Computed values

Crystal	Space group	Case	measured	Theory	Remark	Highest optical phonon frequency at Γ [1/cm]
ZrPtNi$_4$	F$\bar{4}$3m	at 5 GPa	-	hybrid DFT (HSE06)	without LO-TO splitting	390
MgO	P3m1	+1.2% shear strain between [1-100] and [11-20]	unstrained MgO (rocksalt, Fm-3m): highest zone-centre phonon = 396 cm⁻¹ (single crystal, 300 K, infrared spectroscopic ellipsometry)	DFT (r2SCAN)	without LO-TO splitting	685
Ir2MnGa	P4/mmm	on the lattice of Ir2ZnGa	-	DFT (r2SCAN)	without LO-TO splitting	291
Sn$_3$SeTe$_2$	P3m1	-	-	DFT (LDA)	without LO-TO splitting	145
HgCd$_2$Sn$_2$Te$_5$	Imm2	-	-	DFT (r2SCAN)	without LO-TO splitting	116
PdSe$_2$Br$_2$Cl$_4$	P$\bar{1}$	at 2 GPa	-	r2SCAN+D3(BJ)	without LO-TO splitting	395
LaMg	Cmcm	-	-	hybrid DFT (HSE06)	doubtful: it relaxed to a cell whose proportions differ from the given one's by over 8%; without LO-TO splitting	236
Cd$_5$OS$_4$	I$\bar{4}$m2	-	-	DFT (LDA)	without LO-TO splitting	401
layered perovskite Sr$_2$TiO$_4$	-	+3% shear strain between [100] and [001]	unstrained Sr2TiO4 (I4/mmm): highest zone-centre phonon = 578 cm⁻¹ (powder, Raman)	DFT-PBEsol	without LO-TO splitting	558
Cd5Hg3S8	P3m1	-2% biaxial strain in the (0001) plane	-	Stillinger-Weber (force field)	without LO-TO splitting	388
CsI$_2$	C2/m	+2% biaxial strain in the (100) plane	-	DFT (r2SCAN)	without LO-TO splitting	155
VTe$_2$	P$\bar{3}$m1	-	-	r2SCAN+rVV10	without LO-TO splitting	262